At the DFT-PBE level, an antimony substitutional on lead in La₂PbS₄ (I4̄2d, #122) (1-in-4 replacement) shows a net spin moment of the cell of 0.998 μB and a largest spin moment on one atom of 0.263 μB.
At the WC level, the (11-20) surface of 2H-SiC (P63mc) (9.3 Å film, hydrogen-capped) shows an ionization potential of 5.08 eV.
At the DFT-PBEsol level, a fluorine substitutional on oxygen in stishovite (SiO₂) (x_F = 6.25%) shows a calculated widest gap near the Fermi level of 3.805 eV and a calculated gap between filled and empty levels of 0.000 eV. As measured, undoped SiO2 (P42/mnm) has an optical gap of 8.75 eV (single crystal, 290 K, optical absorption threshold).
At the DFT-PBEsol level, the (110) surface of TiO2(B) (C2/m) (10.7 Å film) shows a surface energy of 0.69 J/m². As measured, TiO2 (rutile, P42/mnm) has a mean surface energy of 2.2 J/m² (calorimetry).
At the DFT-PBE level, thortveitite-type Cu₂P₂O₇ shows a formation energy of -1.56 eV per atom.
According to DFT-PBE, a film with its surfaces parallel to the (001) planes of Ta₂VC₃ (approximately 14 Å thick, {110} in cubic notation, with molybdenum replacing the outermost tantalum) has a work function of 4.32 eV.
According to DFT (r2SCAN), a hafnium substitutional on yttrium in Ce₂YO₃ (P3̄m1, #164) (1-in-4 replacement) has a substitution energy of 1.51 eV.
At the DFT-PBEsol level, the (101) surface of CaCo2As2 (I4/mmm) (3.7 Å film) shows a net magnetic moment of 0.00 μB per atom.
At the DFT-PBEsol level, a gallium substitutional on zinc in wurtzite ZnTe (1-in-18 replacement) shows a lattice constant a of 4.308 Å, a lattice constant c of 7.050 Å, a mean distance from the doped site to its 4 nearest neighbours of 2.721 Å and a change in volume per atom of 1.250 %.
According to DFT-PBEsol, ordered Sn₀.₃₇₅Ge₀.₆₂₅ (Amm2, #38) has a density of states within about 0.4 eV of the Fermi level of 0.132 states/eV per atom.
According to rVV10, a neutral Zr vacancy in Zr3TiN4 (Pm-3m) (32-atom cell) has a density of states within about 0.4 eV of the Fermi level of 0.389 states/eV per atom.
At the WC level, CoCdSb₄ (P2₁/c, #14) shows a bulk modulus of 80 GPa.
At the DFT (r2SCAN) level, Nb₂TiMoS₈ (Pm, #6) shows a density of 4.246 g/cm³, a mean distance to the nearest neighbour of 2.397 Å, a lattice constant a of 6.157 Å, a lattice constant b of 3.341 Å, a lattice constant c of 11.14 Å and a β of the conventional cell of 90.60 °.
According to rev-vdW-DF2, a neutral Te vacancy (site 2 of 3) in WMoSTe3 (P3m1) (24-atom cell) has a mean outward shift of the defect site's first shell of neighbours of -0.094 Å and a largest shift of a host atom of 0.120 Å.
According to MS2, the (001) surface of tetragonal BaO2 (I4/mmm) (3.5 Å film) has an electron affinity of 1.38 eV.
At the DFT-PBEsol level, Al₃InAsSb₃ (R3m, #160) shows a volume of 28.8 Å³ per atom.
At the WC level, a neutral chlorine vacancy (site 2 of 3) in Cs₆Cl₅Br (Cmmm, #65) (24-atom supercell) shows a calculated widest gap near the Fermi level of 4.189 eV and a calculated gap between filled and empty levels of 0.000 eV.
According to PET-OMAD-S (machine-learned potential), a neutral zirconium vacancy in rock-salt ZrN (Fm3̄m, #225) (32-atom supercell, N-rich conditions) has a formation energy of -0.31 eV.
According to DFT (LDA), Zn substituting for Al in In2GaAlO6 (P-6m2) (1 in 4) has a lattice constant a of 3.276 Å, a lattice constant c of 11.86 Å, a mean distance from the doped site to its 5 nearest neighbours of 1.977 Å and a change in volume per atom of 1.010 %.
According to DFT (r2SCAN), Th₃FePt₂Pb₃ (P6̄, #174) has a volume of 23.6 Å³ per atom.
At the GLLB-SC level, demicheleite-(Cl) (BiSCl) shows a calculated band gap of 3.19 eV. In experiments on BiSCl (Pnma), the band gap is 1.9 eV (powder).
According to rev-vdW-DF2, a neutral germanium vacancy (site 10 of 15) in ordered Ge₀.₉₃₇₅Si₀.₀₆₂₅ (P3m1, #156) (48-atom supercell) has a calculated gap between filled and empty levels of 0.000 eV.
According to DFT-PBEsol, NbWO₄ (Cmmm, #65) has a volume of 11.3 Å³ per atom.
According to optB88-vdW, a sheet of alpha-SnO (P4/nmm) (4 layers) has an ionization potential of 4.38 eV. In experiments on SnO (P4/nmm), the ionisation energy is 4.65 eV (film, p-type, measured in air, photoelectron spectroscopy in air).